Computed values

Crystal & Symmetry & Case & observed & Functional & Result \\
\hline
Sn₃Ge₂Pb & P3m1 & - & - & DFT (PBE) & density 5.852 g/cm³; mean nearest-neighbor separation 2.760 Å; lattice parameter along the a axis 4.538 Å; cell length c 11.28 Å; average of the 4 shortest interatomic distances from the Pb site 2.868 Å \\
CdZnSSe & P3m1 & +0.75% biaxial strain in the (0001) plane & - & Stillinger-Weber (force field) & strain energy per atom 1.139 meV atom⁻¹; average of the two in-plane principal stresses (tension taken as positive) 1.029 GPa \\
La₂GeSiO₇ & Cm & - & - & SevenNet-0 (machine-learned potential) & polycrystalline shear modulus in the Voigt-Reuss-Hill approximation 34.67 GPa; E_Hill 93.78 GPa; Poisson's ratio from the Hill-averaged bulk and shear moduli 0.352; v_L (polycrystal) 5.663 km/s; polycrystalline shear wave velocity 2.704 km/s; elastic-constant Debye temperature T_D 362.2 K \\
ordered In₀.₅Al₀.₅N & P3m1 & +0.8% biaxial strain in the (0001) plane & - & DFT (PBEsol) & V/N 13.0 Å³ per atom \\
CsSrF3 & R-3c & - & - & vdW-DF-cx & V/N 21.4 Å³ per atom \\
NiSi2 & Fm-3m & - & - & DFT (PBEsol) & density of electronic states g(E) within roughly 0.2 eV on either side of the Fermi level 0.298 states/eV per atom; average Fermi velocity 6.648 10⁵ m/s; polycrystalline shear modulus in the Voigt-Reuss-Hill approximation 52.24 GPa; E_Hill 141.2 GPa; C11 198.6 GPa; C12 138.7 GPa \\
CsCu₂Br₃ & Cmcm & at 3 GPa & CsCu2Br3 (Cmcm) at ambient pressure: optical gap 3.89 eV (powder, photoluminescence excitation peak at room temperature) & vdW-DF2 & calculated direct gap E_g,dir 1.689 eV \\
Nb₂MoSi₆ & C222 & - & - & DFT (r2SCAN) & E_form -0.49 eV/atom \\